Calculated properties

DFT (PBEsol) gives AlNb (Fd-3m) (in the WAl lattice) a lowest zone-centre optic mode frequency (negative when imaginary) of 222.5 cm^-1.
PET-MAD-S 1.6 (machine-learned potential) gives L12 Ir3Ti (Pm-3m) an average volume per atom of 14.3 A^3/atom. In experiments on Ir3Ti (Pm-3m), the volume is 14.36 Å³/atom (diffraction).
vdW-DF3-opt1 predicts that AuHfSn (F-43m) has a lowest zone-centre optic mode frequency (negative when imaginary) of 122.9 cm^-1.
hybrid DFT (HSE06) gives Y5B (R-3m) (remark: doubtful: the average over energy may be far from the value at the Fermi level itself, and can even change the other way) a DOS near E_F (about ±0.2 eV) of 1.138 states/eV per atom.
r2SCAN+D3(BJ) gives In3AlSe6 (Cm) (remark: doubtful) an average electron effective mass of 0.61 m_e.
SCAN+rVV10 predicts that AlBiSe2 (C2/c) (remark: doubtful: it includes the strain energy of another functional's geometry) has a formation energy per atom of -0.63 eV atom⁻¹.
DFT (r2SCAN) gives As2Ni2Zr (P-3m1) a formation energy per atom of -0.71 eV atom⁻¹.
hybrid DFT (HSE06) gives ordered In0.25Ga0.25Al0.5N (R3m) a calculated electronic band gap of 2.21 eV.
DFT (r2SCAN) predicts that V4WOs (Cmmm) has a DOS near E_F (about ±0.2 eV) of 0.476 states/eV per atom.
SevenNet-0 (machine-learned potential) gives CdMg6S7 (R3m) a Hill shear modulus of 21.28 GPa, a Young's modulus E in the Hill approximation of 56.37 GPa, a C11 of 88.22 GPa, a C12 of 38.86 GPa, a C13 of 33.61 GPa and a C33 of 93.16 GPa.
DFT (r2SCAN) gives Cd4Hg2S4SeTe (P1) (+4.5% biaxial strain parallel to (001), zero out-of-plane strain) an average nearest-neighbour interatomic distance of 2.642 Å, a minimum first-shell coordination distance d_min of Cd of 2.595 Å and a longest Cd bond length in the first coordination shell of 2.881 Å.
evGW0@r2SCAN predicts that LiAlSe2 (lithium aluminum selenide) (I-42d) has a calculated minimum direct band gap of 4.631 eV. As measured, LiAlSe2 (Pna21) has a band gap of 3.6 eV (powder, optical band gap).
DFT-LDA gives Al2Co2Ti (I4/mmm) (under 6 GPa) a net magnetic moment μ of 0.50 μB/atom.
PET-OMat-S (machine-learned potential) predicts that Sc4Nb4Sn3Ge (I4mm) has a formation energy per atom of -0.48 eV atom⁻¹.
SOGGA predicts that SiTiZn2 (P4/mmm) (+2% isotropic strain within the (001) plane) has a DOS near E_F (about ±0.2 eV) of 0.300 states/eV per atom, a mean magnitude of the group velocity on the Fermi surface of 6.354 10⁵ m/s, a strain-induced change in total energy of 8.863 meV/atom and a half-trace of the in-plane stress tensor (compression negative) of 5.222 GPa.
DFT (r2SCAN) predicts that Co2PdPt (P4/mmm) (remark: without LO-TO splitting) has a highest optical phonon frequency at Γ of 229 cm^-1.